DFT results

Compound, Symmetry, Method, Volume per atom [Å^3/atom], experiment
thiogallate-type CdAl2Se4, -, r2SCAN+rVV10, 25.5, volume = 25.20 Å³/atom (diffraction)
SrBeO2, I-42d, r²SCAN, 11.2, -
Ga2AlAsSe3, Cm, r2SCAN+rVV10, 24.1, -
RbNaRu3As3, P4mm, r2SCAN+rVV10, 21.1, -
Zr8P9Se7, P4mm, r2SCAN+rVV10, 18.1, -
Sr2Nb2O7, Imma, r²SCAN, 13.8, Sr2Nb2O7 (Cmc21): volume = 13.58 Å³/atom (diffraction)
BiCd2O2(PO4), Cc, r²SCAN, 13.9, -
layered LiCrO2, -, r2SCAN+U, 8.7, volume = 8.76 Å³/atom (diffraction)
AcSBr, F-43m, r2SCAN+rVV10, 31.1, -
ZrAsP, P4/nmm, LDA, 17.0, -
K2ThH6, P-62m, r²SCAN, 15.7, -
SrCu5, P6/mmm, GGA-PBE, 16.3, volume = 16.21 Å³/atom (diffraction)
WSe2, P-62c, optB86b-vdW, 21.5, WSe2 (P63/mmc): volume = 20.26 Å³/atom (diffraction)
Na4SiO4, P-1, r²SCAN, 12.6, volume = 12.71 Å³/atom (diffraction)
Sn2Bi4TeSe, R3m, r2SCAN+rVV10, 32.7, -
L21 Ru2TaGa, -, r²SCAN, 14.5, -
hcp Ti, -, r²SCAN, 17.3, volume = 17.64 Å³/atom (diffraction)
ThNH, Pnma, r2SCAN+rVV10, 14.9, -
Au2Be, I4/mcm, GGA-PBE, 14.7, -
Hf5GaGe3, P63/mcm, r²SCAN, 18.3, -
UWO6, Fm-3m, r²SCAN, 15.7, -
LaYNi3, Cmc21, r²SCAN, 18.1, -
β-PbO2, P42/mnm, HSE06+D3, 13.6, volume = 13.88 Å³/atom (diffraction)
NaCaHoH6, P-6, r²SCAN, 11.1, -
K2NiF4-type Rb2NiF4, -, r²SCAN, 16.3, -
NdPt2H2, P6/mmm, r²SCAN, 13.8, -
D022 HfAl3, I4/mmm, r²SCAN, 17.0, -
PdAsS, P213, r²SCAN, 17.9, volume = 17.56 Å³/atom (diffraction)
CaSbO2I, P21/m, r²SCAN, 22.2, -
NaSb(BO3)2, R-3, r²SCAN, 10.7, -
TbNiGe3, Cmmm, r²SCAN, 17.9, -
BaAg2ZrTe4, I-42m, r²SCAN, 34.7, -